First-principles data

Task: estimate the r2SCAN+rVV10 result for AlCl2N3 [P-1, No. 2].
Answer: static k value 6.3

Q: What does DFT-HSE06 give for ClCsF6Sb2 [Imm2, No. 44]?
A: The theoretical direct gap Eg^dir is 5.04 eV.

Task: estimate the r2SCAN+rVV10 result for LaSbSr [I4/mmm, No. 139].
Answer: ρ 5.62 g/cm^3, crystal binding energy relative to isolated atoms 3.96 eV atom⁻¹ and total density of states (TDOS) at EF 0.693 per eV per atom

Q: What does DFT-r2SCAN give for FIOPb2 [Cmme, No. 67]?
A: The net magnetization is 0.00 μB per atom.

Task: estimate the r2SCAN, on the structure from r2SCAN+rVV10 result for BBe3F16K4Li3 [Cc, No. 9].
Answer: high-frequency dielectric constant calculated with r2SCAN 1.71

Q: What does RPBE give for tetragonal yttrium dicarbide (compare: mixture)?
A: The GGA-RPBE atomic volume is 14.33 A^3/atom and the E_form (GGA-RPBE) is -0.192 eV atom⁻¹.
When it is measured, the volume is 13.95 Å³/atom (diffraction) and the formation enthalpy is -90.9 kJ/mol (give or take 0.059, at 298 K, by Knudsen effusion mass spectrometry).

Q: What does r2SCAN+rVV10 give for AsPtSr [P-6m2, No. 187]?
A: The net magnetization is 0.00 μB per atom.

Task: estimate the DFT-HSE06 result for PtS-type platinum(II) oxide.
Answer: mean atomic volume 12.7 A^3/atom
In experiments on it, the volume is 12.34 Å³/atom (diffraction).

Task: estimate the DFT-HSE06 result for BiLaO4 [C2/c, No. 15].
Answer: theoretical energy band gap 2.22 eV

Task: estimate the DFT-PBEsol result for Al2Ge3Ir [I4cm, No. 108] (wavelength: 300, thickness: 10).
Answer: smallest principal value of ħω_p 3.05 eV, reflectance at 300 nm 61 %, plasmonic quality factor −ε1/ε2 at 300 nm 0.48, CIE 1976 lightness (L*) 83, colour coordinate a* 1 and b* component in CIE L*a*b* color space 0.00

Q: What does DFT-r2SCAN give for BK2O5V [Pm, No. 6]?
A: The ρ is 3.02 g/cm^3, the ΔE vs. competing phases is 141 meV atom⁻¹ and the crystal binding energy relative to isolated atoms is 5.36 eV atom⁻¹.

Task: estimate the rev-vdW-DF2 result for lead sulfide [Cmcm, No. 63].
Answer: mean atomic volume 26.1 A^3/atom
Experimentally, PbS (Fm-3m) has a volume of 26.15 Å³/atom (diffraction).